[r2SCAN+rVV10] CoGeNS2 (C2/m): E_form = -0.3 eV per atom
[DFT-r2SCAN] PbSc2O2 (I4/mmm): D_calc = 6.26 g/cm^3, energy above the convex hull of competing phases = 33 meV/atom, cohesive energy Ec = 5.99 eV per atom, electronic density of states at the Fermi level N(EF) = 0.18 per eV per atom
[DFT-r2SCAN] La3ScGe3 (C2/c, #15): magnetic moment = 0.0 μB/atom
[DFT-HSE06] MgW2MoN6 (Cmcm): computed energy band gap = 0.0 eV
[r2SCAN+U] cobalt(II) bromide (Ibam, #72): maximum local magnetic moment = 2.59 μB, saturation magnetization = 0.00 T, energy change from FM to the most stable non-FM ordering = -39.7 meV per magnetic atom [lab value: CoBr2 (P-3m1): ordered moment = 2.8 μB (for Co, neutron diffraction)]
[HSEsol] Cs2SnGeCl6 (Fm-3m, #225): E_form = -1.5 eV per atom
[DFT-r2SCAN] YFe3Al2 (P6/mmm): D_calc = 5.47 g/cm^3, energy above the convex hull of competing phases = 69 meV/atom, cohesive energy Ec = 4.44 eV per atom, electronic density of states at the Fermi level N(EF) = 0.51 per eV per atom
[DFT-r2SCAN] CoNi5Si3 (Pnma, #62): shear modulus G = 91.5 GPa, elastic modulus = 241 GPa
[r2SCAN0] silica (P213, #198): magnetic moment = 0.0 μB/atom
[r2SCAN+U+rVV10] FeRhO2(SO4) (P21/c, #14): maximum local magnetic moment = 3.78 μB, saturation magnetization = 0.00 T, energy change from FM to the most stable non-FM ordering = -92 meV per magnetic atom
[r2SCAN+rVV10] MgZrSe3 (P21/m, #11): volume per atom = 24 Å3/atom
[DFT-r2SCAN] Cu6B12O25 (C2, #5), (40-1) face (remark: may be polar): γ_surf = 1.1 J/m2
[the learned potential PET-MAD, at its own relaxed structure and not DFT's] LuPd2 (I-42d, #122): mean atomic volume of the MLFF-optimized structure = 18.26 Å3/atom, MLIP formation energy (MLIP-relaxed structures) = -0.815 eV per atom, machine-learned force field energy above the hull of competing phases at MLFF-optimised geometries = 158 meV/atom
[DFT-r2SCAN] Heusler Co2TiSn (Fm-3m, #225), (221) face: E_vac − EF = 3.8 eV
[DFT-r2SCAN] HfTaMoFe6 (I41md): bulk modulus = 180 GPa
[DFT-r2SCAN] HfV2Co (Pmn21) (remark: the magnetic order is undecided): magnetic moment = 0.1 μB/atom
[G0W0 with the Bethe-Salpeter equation (from r2SCAN)] SrHgSb2O7 (Imma, #74): lowest G₀W₀-BSE excitation energy at Q = 0 = 2.72 eV, computed exciton binding energy Eb accounted for in the optical band gap = 0.30 eV
[DFT-r2SCAN] Ta2Mn3Co (R-3m), (11-20) surface: γ_surf = 2.6 J/m2
[r2SCAN+rVV10] Cu5InTe4 (P1, #1): volume per atom = 23 Å3/atom
[r2SCAN+rVV10] YZr2Te3 (Cm): E_form = -1.2 eV per atom
[DFT-r2SCAN] LaTiTaN4 (Pbca, #61): E_form = -1.5 eV per atom
[r2SCAN+U] BaFe2O4 (Cc): E_form = -2.0 eV per atom
[r2SCAN+U] MgMoO3 (Cmcm): shear modulus G = 91 GPa, elastic modulus = 231 GPa
[DD-RSH-CAM with spin-orbit coupling] rock-salt MgSe (Fm-3m): computed energy band gap = 3.0 eV [lab value: MgSe (zincblende, F-43m): band gap = 4.0 eV]
[DFT-HSE06] La2CuTiO6 (C2/c, #15): E_form = -2.9 eV per atom
[DFT-r2SCAN] In3Ge2 (P2/m, #10): volume per atom = 26 Å3/atom
[r2SCAN+rVV10] KCu2F6 (Ima2, #46), (031) face (remark: perhaps lowered by a distortion): γ_surf = 0.6 J/m2
[DFT-r2SCAN] ZnGa2SiN4 (Pmn21): E_form = -0.8 eV per atom
[DFT-HSE06] AgZnAs (F-43m, #216): computed energy band gap = 0.0 eV
[r2SCAN+U] V3AsO8 (P-421m, #113): computed energy band gap = 0.0 eV
[r2SCAN+rVV10] TiSnWO7 (P-1, #2): volume per atom = 11 Å3/atom
[r2SCAN+U] Cu2CoO2 (Cccm): D_calc = 4.39 g/cm^3, energy above the convex hull of competing phases = 135 meV/atom